[vdW-DF2] Al6GaAs6Sb (Cm), neutral Al antisite on the As site (site 2 of 6), 42-atom supercell (remark: doubtful: the moment doesn't fit the electron count, so bands are partly filled on this k-mesh): calculated largest gap near E_F = 0.691 eV, calculated gap between the highest occupied and lowest unoccupied levels = 0.000 eV
[mBEEF] CdSiN2 (I-42d), B atom occupying a Si lattice site, sublattice concentration 1/8: calculated largest gap near E_F = 2.022 eV, calculated gap between the highest occupied and lowest unoccupied levels = 0.000 eV
[HISS] EuRbAsS3 (P21/c), neutral Eu vacancy, 24-atom supercell: calculated largest gap near E_F = 1.820 eV, calculated gap between the highest occupied and lowest unoccupied levels = 0.437 eV, net μ_spin per cell = 19 μB, maximum local spin moment = 6.901 μB; vs measured: undoped EuRbAsS3 (P21/c): band gap = 2.0 eV
[GGA-PBEsol] InCa3Na3P4 (P63mc), Li atom occupying a Na lattice site, sublattice concentration 1/12: calculated largest gap near E_F = 0.892 eV, calculated gap between the highest occupied and lowest unoccupied levels = 0.892 eV